DFT results

1. ScAl<sub>6</sub>GaN<sub>8</sub> (P3m1): r2SCAN calculated bandgap 3.12 eV
2. Nb<sub>2</sub>Au<sub>3</sub> (I4/mmm): PET-MAD-S 1.6 (machine-learned potential) G<sub>Hill</sub> 57.07 GPa, Young's modulus E in the Hill approximation 152.2 GPa, second-order elastic constant C<sub>11</sub> 243.9 GPa, second-order elastic constant C<sub>12</sub> 116.0 GPa, second-order elastic constant C<sub>13</sub> 109.0 GPa, second-order elastic constant C<sub>33</sub> 220.3 GPa
3. Ba<sub>3</sub>FeSn<sub>2</sub>O<sub>9</sub> (P-3m1), uniaxially strained by +0.8% along [11-20]: optPBE-vdW net magnetization 0.27 μ_B/atom
4. Ta<sub>8</sub>Co<sub>3</sub>NiAl<sub>12</sub> (R-3m), under an applied pressure of 10 GPa: r2SCAN average volume per atom 13.9 Å³/atom
5. Ti<sub>2</sub>ZnN (R-3m): PET-MAD-S 1.6 (machine-learned potential) second-order elastic constant C<sub>44</sub> 82.51 GPa, ν<sub>VRH</sub> 0.236, polycrystalline longitudinal sound velocity 6.827 km s⁻¹, shear sound speed (polycrystalline) 4.015 km s⁻¹, θ<sub>D</sub> from the mean sound velocity 565.4 K
6. Ta4Nb3 (P6/mmm): PET-MAD-S 1.6 (machine-learned potential) average volume per atom 18.4 Å³/atom
7. NpCl<sub>3</sub> (neptunium(III) chloride) (P6<sub>3</sub>/m), uniaxially strained by +1% along [0001]: PBEsol onset energy of strong light absorption (abs. coeff. 10/μm) 3.199 eV, reflectance (589 nm) 16.26 %, refractive index n (λ = 589 nm) 2.351, k (589 nm) 0.022, refractive index n (λ = 193 nm) 2.706, k (193 nm) 0.699
8. HfVSeTe<sub>3</sub> (Pm): EV93 calculated bandgap 0.00 eV
9. BaV5O8 (P4/m): PBEsol+DMFT long-time d-shell moment in the paramagnet (maximum over sites) 0.307 μ_B, largest instantaneous d-shell moment m<sub>inst</sub> 1.680 μ_B, quasiparticle mass renormalisation 1.452
10. CoNiIn<sub>12</sub> (I4/mmm), +1.5% isotropic strain within the (110) plane: MGGAC mean density of states in a window of roughly ±0.4 eV centred on E<sub>F</sub> 0.550 states/eV per atom
11. MgZnSSe (R3m), +2% biaxial strain in the (10-10) plane, other dimensions held: PBEsol E<sub>strain</sub> 7.151 meV/atom, half-trace of the in-plane stress tensor (compression negative) 2.575 GPa
12. KCuS (Cmcm): BLYP conduction-band effective mass 0.18 m₀
13. Pt<sub>4</sub>Ru<sub>5</sub> (I4/mmm): PET-OMat-S (machine-learned potential) lowest zone-centre optic mode frequency (negative when imaginary) 47.54 cm⁻¹
14. K<sub>5</sub>Br<sub>4</sub>I (C2/m): HSE06 calculated bandgap 4.96 eV
15. B6NAs5 (Pmm2): GFN1-xTB (tight binding) directional harmonic mean hole mass ⟨1/m<sub>h</sub>*⟩⁻¹ 0.231 m₀
16. black orthorhombic caesium lead iodide, +0.75% isotropic strain within the (001) plane: HSE06 average volume per atom 47.9 Å³/atom [measured: unstrained CsPbI3 (Pnma): volume = 44.51 Å³/atom (295 K, diffraction)]
17. CsNa<sub>2</sub>Bi (Fm-3m): PBEsol heat of formation -0.36 eV atom⁻¹
18. rock-salt BaS (Fm-3m), +1.6% biaxial strain in the (111) plane: r2SCAN0 calculated bandgap 3.95 eV [measured: unstrained BaS (rock salt, Fm-3m): band gap = 3.8 eV (indirect)]
19. Sc<sub>5</sub>Co<sub>4</sub>Pd (P4/mmm): r2SCAN a 3.093 angstrom, c-axis lattice parameter 16.23 angstrom, calculated density 6.063 g/cm3, mean nearest-neighbor separation 2.701 angstrom, shortest Pd nearest-neighbour distance 2.857 angstrom, longest Pd–neighbour distance in the first coordination sphere 3.384 angstrom
20. AuPdNiGa (Pmmm): PBEsol (remark: doubtful: it relaxed to a cell whose proportions differ from the given one's by over 8%) average volume per atom 13.9 Å³/atom
21. Ba<sub>3</sub>HfMn<sub>2</sub>O<sub>9</sub> (P-3m1), [0001], [11-20] shear strain component = +1.5%: PBEsol (remark: doubtful) directional harmonic mean hole mass ⟨1/m<sub>h</sub>*⟩⁻¹ 2.328 m₀
22. Mg<sub>4</sub>ZnSe<sub>2</sub>Te<sub>3</sub> (Cm): PBEsol conduction-band effective mass 0.17 m₀
23. V<sub>2</sub>Co<sub>3</sub>Ni<sub>3</sub> (Pmmm): GAM (remark: doubtful) net magnetization 0.09 μ_B/atom
24. Cd3PbS3Se (Amm2): HSE06 calculated bandgap 1.61 eV
25. β-vanadia, -1% isotropic strain within the (001) plane: vdW-DF-C09 (remark: doubtful) conduction-band effective mass 0.96 m₀
26. C<sub>5</sub>H<sub>5</sub>NTe<sub>3</sub> (P-1), +2.4% isotropic strain within the (001) plane: r2SCAN+SOC calculated bandgap 0.43 eV
27. Cu2CdSnSeTe3 (P1): MACE-MPA-0 (machine-learned potential) heat of formation -0.27 eV atom⁻¹
28. NbPt<sub>2</sub>Se<sub>5</sub>Te (P3m1): r2SCAN+rVV10 lowest zone-centre optic mode frequency (negative when imaginary) 21.09 cm⁻¹
29. TaMnNi<sub>5</sub>Rh (Pmmm), uniaxially strained by -1.6% along [010]: LDA net magnetization 0.50 μ_B/atom
30. Ta<sub>5</sub>Ag<sub>3</sub> (C2/m): r2SCAN a 10.16 angstrom, cell parameter along the b axis 4.704 angstrom, c-axis lattice parameter 6.451 angstrom, calculated density 14.35 g/cm3, mean nearest-neighbor separation 2.697 angstrom, β angle of the conventional unit cell 112.8 °
31. Mg2Al (Pnma): r2SCAN heat of formation 0.05 eV atom⁻¹
32. Mo<sub>5</sub>Cu<sub>2</sub> (C2/m): PBEsol (remark: without LO-TO splitting) highest optical phonon frequency at Γ 254 cm⁻¹